DFT results

We ran HSEsol on Al2YScO6 (space group R32, rhombohedral) and found that its calculated energy band gap is 5.8 eV.

When 2H-CuAlO2 (space group P63/mmc) is calculated with revPBE, the calculated energy band gap is 2.0 eV.

We ran DFT-PBE on Pt4Si3Ge (space group Pm, monoclinic) (-1.5% biaxial strain parallel to (001)) and found that its calculated energy band gap is 0.0 eV.

When AlLiS2 (space group R3m, rhombohedral) (at the lattice parameters of LiGaS2) is calculated with optB88-vdW, the calculated energy band gap is 1.5 eV.

When KPCO (space group R3m, rhombohedral) is calculated with DFT (LDA), the calculated energy band gap is 3.2 eV.

Experiment gives unstrained TiZrBa2O6 (alloy, Pm-3m) a band gap of 3.3 eV (diffuse reflectance). We ran DFT-PBE on TiZrBa2O6 (space group Amm2, orthorhombic) (-2% biaxial strain parallel to (100)) and found that its calculated energy band gap is 2.7 eV.

We ran DFT-PBE on Al2GaInAs2Sb2 (space group Pm, monoclinic) (biaxially strained by +2.4% in the (001) plane, cell otherwise fixed) and found that its calculated energy band gap is 0.0 eV.

We ran HSE03 on a free-standing 2D crystal of AsSbSeTe2 and found that its calculated energy band gap is 0.9 eV.

We ran PBEsol+D3(BJ) on SrLi4N2 (space group I4_1/amd, tetragonal) (-0.5% biaxial strain parallel to (001)) and found that its calculated energy band gap is 1.0 eV.

We ran RPBE on a free-standing 2D crystal of PbMgO2 (biaxial in-plane strain ε = +3%) and found that its calculated energy band gap is 2.4 eV.

We ran DFT (r2SCAN) on Ga3In2SbAs4 (space group R3m, rhombohedral) and found that its calculated energy band gap is 0.0 eV.

We ran DFT (r2SCAN) on ScCdInO4 (space group Imma) (-1.5% uniaxial strain along [100]) and found that its calculated energy band gap is 2.4 eV.

We ran WC on ZrTa3Nb4N8 (space group P3m1) (at 12 GPa) and found that its calculated energy band gap is 0.0 eV.

We ran DFT (r2SCAN) on Ge7Si (space group P3m1, trigonal) (biaxially strained by +1% in the (0001) plane, cell otherwise fixed) (remark: doubtful: so small a gap may close between the k-points) and found that its calculated energy band gap is 0.0 eV.

We ran PBE0@PBE on ZnHg2Te3 (space group C2, monoclinic) (-1% biaxial strain parallel to (001)) and found that its calculated energy band gap is 1.7 eV.

We ran DFT-PBEsol on NiCoFe2 (space group Pmmm, orthorhombic) (+3% biaxial strain parallel to (100)) and found that its calculated energy band gap is 0.0 eV.

When TiSiC2 (space group R3m, rhombohedral) is calculated with GW (G0W0 from PBEsol), the calculated energy band gap is 1.8 eV.

When BiCsO2 (space group R-3m, rhombohedral) is calculated with DFT-PBE, the calculated energy band gap is 0.8 eV.

We ran DFT-PBEsol on CaSrSn2O6 (space group P4/mmm) and found that its calculated energy band gap is 1.5 eV.

We ran PBE+D3(BJ) on Li2Zn2NP (space group R3m) and found that its calculated energy band gap is 0.0 eV.

When Lu3Sb5O12 (space group I-43m, cubic) (at the lattice parameters of Eu3Sb5O12) is calculated with r2SCAN0, the calculated energy band gap is 5.2 eV.

When MoO2Br2 (space group Cc) (+3% shear strain between [001] and [010]) is calculated with HSE06@PBE, the calculated energy band gap is 2.3 eV.

Measurements on unstrained InP (sphalerite, F-43m) find a band gap of 1.3 eV. We ran GW (G0W0 from LDA) on ZB InP (uniaxial strain ∥ [110]: -1%) and found that its calculated energy band gap is 1.0 eV.

We ran HSE03 on Co3O4 (space group Fd-3m) and found that its calculated energy band gap is 2.9 eV.